Computed values

L21 TiCo2Si, transition: Curie / PBE force theorem, Monte Carlo / Curie temperature by the force theorem 419 K [lab value: Curie temperature 380 K (by SQUID magnetometry, on a polycrystal)]
trigonal AuYH2 (P3m1, trigonal) / DFT-PBE / volume 14.6 Å³/atom
triclinic Cr8O21 (P-1, triclinic) / r²SCAN+U / formation energy -1.69 eV/atom [lab value: formation enthalpy -4677.7 kJ/mol (298 K)]
cubic ReSrO3 (Pm-3m, cubic) / r²SCAN linear response, Monte Carlo / Néel temperature by linear response 1162 K